## SnSi₂Ge₃ (space group P3m1), biaxial ε_∥ = +2%, (0001) plane
DFT (PBEsol) results
density of states within about 0.2 eV of the Fermi level: 0.043 states/eV per atom
energy relative to the unstrained cell: 8.588 meV/atom
mean in-plane stress, positive in tension: 2.853 GPa

## CdGa₂SnO₆ (space group P-6m2)
MACE-MPA-0 (machine-learned potential) results
volume: 13.3 Å³/atom

## Cu2InAlO4 (space group P-31m)
DFT (PBE) results
mean electron mass: 0.53 m_e

## orthorhombic perovskite magnesium metatitanate
MACE-MPA-0 (machine-learned potential) results
volume: 10.1 Å³/atom
lab value: MgTiO3 (R-3): volume 10.25 Å³/atom (diffraction)

## Ni2FeCo (space group Pmm2)
PET-OMat-S (machine-learned potential) results
volume: 11.0 Å³/atom

## LaAgO2 (space group R-3m)
DFT (PBE) results
density: 5.875 g/cm³
mean distance to the nearest neighbour: 2.152 Å
lattice constant a: 3.837 Å
lattice constant c: 18.54 Å
mean distance from the Ag site to its 2 nearest neighbours: 2.054 Å

## RuIr2Si6 (space group I4/mmm)
DFT (PBEsol) results
volume: 15.2 Å³/atom

## iridium
DFT-LDA results
density: 22.83 g/cm³
mean distance to the nearest neighbour: 2.704 Å
lattice constant a: 3.824 Å
mean distance from the Ir site to its 12 nearest neighbours: 2.704 Å
lab value: density 22420 kg/m³ (fcc, 290 K), a = 3.84 Å